Calculated properties

Calculations on the Co-Pt-Cu compound Co₄Pt₅Cu [P4/mmm] with PBEsol yield a formation energy of -0.09 eV/atom. With r2SCAN, we obtain for Ti2Co4IrPt [P4/mmm] a formation energy of -0.39 eV/atom. Calculations on the Fe-Sn-Al compound FeSnAl [I4mm] with RPA@PBEsol (remark: doubtful: it includes the strain energy of another functional's geometry) yield a formation energy of 0.02 eV/atom. Calculations on the scandium niobium boride Sc₂NbB₆ [P6/mmm] with SCAN+rVV10 yield a formation energy of -0.94 eV/atom. With r2SCAN, we obtain for BaLaBiZrO6 [R3] a formation energy of -2.98 eV/atom. With r2SCAN, we obtain for the Sc-Ti-Ni compound Sc₄TiNi₅ [P4/mmm] a formation energy of -0.46 eV/atom. Calculations on the ruthenium cobalt silicide Ru₆CoSi₇ [P4/mmm] with r2SCAN yield a formation energy of -0.59 eV/atom. With r2SCAN, we obtain for the Pt-Cu-Al compound PtCuAl₆ [P6̄m2] a formation energy of -0.24 eV/atom. Calculations on the tungsten antimonide W₅Sb₄ [I4/m] with PBEsol yield a formation energy of 0.32 eV/atom. With r2SCAN, we obtain for the Ir-Ga compound Ir₈Ga [I4/mmm] a formation energy of 0.00 eV/atom. With HSE06, we obtain for Sr₂NiO₃Cl [P4/nmm] a formation energy of -2.18 eV/atom. Calculations on TlLiZnS2 [I-4m2] with AM05 yield a formation energy of -0.85 eV/atom. Calculations on GaAl₅P₅As [P3m1] with PBEsol yield a formation energy of -0.52 eV/atom. With GAM, we obtain for Cd₅ZnS₄Te₂ [P3m1] a formation energy of -0.44 eV/atom. With RPA@PBEsol, we obtain for L10 PtFe [P4/mmm] (remark: not the ground state; doubtful: it includes the strain energy of another functional's geometry) a formation energy of -0.32 eV/atom. In experiments on PtFe (P4/mmm), the formation enthalpy is -45.9 kJ/mol (give or take 0.02). Calculations on InAl₃N₂As₂ [Cmm2] with PBEsol yield a formation energy of -0.45 eV/atom. With SevenNet-l3i5 (machine-learned potential), we obtain for the Fe-Zn compound Fe₃Zn [Fm3̄m] a formation energy of 0.05 eV/atom. With AM05, we obtain for RbPH [P1] a formation energy of -0.29 eV/atom. Calculations on CrAsSiO [Pmma] with SOGGA11 yield a formation energy of -0.42 eV/atom. Calculations on Zn₈S₅Se₂Te [P3m1] with r2SCAN yield a formation energy of -0.86 eV/atom. With PET-MAD-S 1.6 (machine-learned potential), we obtain for GaSc3N4 [Imm2] a formation energy of -1.65 eV/atom. Calculations on Mg2RuPdZn [Imm2] with MACE-MPA-0 (machine-learned potential) (remark: doubtful: it relaxed to a cell whose proportions differ from the given one's by over 8%) yield a formation energy of -0.18 eV/atom. With r2SCAN, we obtain for the Fe-Rh-Pt compound FeRhPt₄ [Amm2] a formation energy of -0.14 eV/atom. Calculations on tantalum disulfide (TaS₂) [R3̄m] with rev-vdW-DF2 yield a formation energy of -1.18 eV/atom. Measurements on TaS2 (P63/mmc) find a formation enthalpy of -1.223 eV/atom (powder, Kubaschewski's thermochemical tables).